Calculated properties

Pb5SnS3Te3 (P3m1) by GGA-PBEsol -> E_f -0.43 eV/atom
AgC2N3 (Pnma), -2.4% biaxial strain in the (100) plane by r²SCAN -> a-axis length 16.33 angstrom, unit-cell edge length b 3.419 angstrom, c-axis length 6.051 angstrom, mass density 3.419 g cm⁻³, mean NN distance 1.341 angstrom, minimum first-shell distance around N 1.171 angstrom [measured: AgC2N3 (Pnma): a = 16.133, b = 3.612, c = 5.983 Å (diffraction, on the paper's own axes)]
InGa5P2As4 (Pm), (001) in-plane biaxial strain of +1.2% by r²SCAN -> average electron effective mass 0.06 m₀
Be2STe (Pmc21) by GGA-PBEsol (remark: doubtful) -> average electron effective mass 0.38 m₀
1T-VTe2 (P-3m1), +3% (0001) biaxial strain, out-of-plane dimension fixed by MS0 -> calculated band gap 0.00 eV
cadmium magnesium oxide (CdMgO2) (Cmc21) by GLLB-SC -> calculated band gap 2.22 eV
Sn4FeAl2O (P-3m1) by GGA-PBEsol -> E_f -0.05 eV/atom
La4BiSbSe2 (P2/m) by r²SCAN -> E_f -1.83 eV/atom
Hf3ZrSe3Te5 (P3m1), pressure: 3 GPa by r2SCAN+D3(BJ) -> V/N 26.4 Å^3/atom
C7H3IN4 (P21), pressure: 1.5 GPa by rVV10 -> lowest Γ-point phonon frequency excluding acoustic modes (imaginary reported as negative) 38.73 cm^-1
intermetallic WIrCoCu (F-43m), pressure: 6 GPa by GGA-PBEsol -> V/N 12.8 Å^3/atom
Sn9Si2C (P3m1), -2.4% strain applied along the [1-100] axis by SCAN -> density of electronic states g(E) within roughly 0.4 eV on either side of the Fermi level 0.206 states/eV per atom
ZnAlGaSe2Te2 (C2) by HSE03 (remark: doubtful) -> hole effective mass mh* harmonically averaged over directions 0.276 m₀
CaMgCd2Al2 (P-3m1) by DFT-LDA (remark: doubtful: it includes the strain energy of another functional's geometry) -> E_f -0.18 eV/atom
Al4ZrGeS10 (Amm2), (100) in-plane biaxial strain of -0.5% by r²SCAN -> longest Ge–X distance (X = first-shell neighbor) 2.566 angstrom, lattice strain perpendicular to the (100) planes 0.413 %
beryllium magnesium sulfide (BeMg4S5) (R3m) by PET-OMat-S (machine-learned potential) -> G_Hill 20.17 GPa, Hill Young's modulus EH 54.31 GPa, c11 86.94 GPa, c12 45.20 GPa, c13 38.15 GPa, c33 116.3 GPa
intermetallic Ta2V (I4/mmm) by r2SCAN+rVV10 -> density of electronic states g(E) within roughly 0.2 eV on either side of the Fermi level 1.479 states/eV per atom, mean Fermi velocity ⟨vF⟩ 4.117 10⁵ m/s
Mg2Zn3S2Se3 (Imm2) by PET-OMat-S (machine-learned potential) -> V/N 23.4 Å^3/atom
Co5AgAl6 (Cmmm) by r²SCAN -> magnetic moment 0.26 Bohr magnetons per atom
scandium indium tungsten oxide (Sc3In3WO12) (R3) by GGA-PBEsol -> E_f -2.56 eV/atom
SrMg2P2 (I4/mmm), on the lattice of BaMg2P2 by LMBJ -> hole effective mass mh* harmonically averaged over directions 0.588 m₀
zinc cadmium sulfide (ZnCdS4) (P21/c) by GGA-PBEsol -> E_f -0.40 eV/atom
lanthanum nickel cobalt silicide (La2Ni4CoSi3) (P-4m2), shear strain of +3.6% between the [100] and [001] directions by r²SCAN -> mean NN distance 2.488 angstrom, minimum first-shell distance around Co 2.349 angstrom, longest Co–X distance (X = first-shell neighbor) 2.392 angstrom
thallium silver cadmium sulfide (TlAgCdS2) (P2/c) by GGA-PBEsol -> E_f -0.30 eV/atom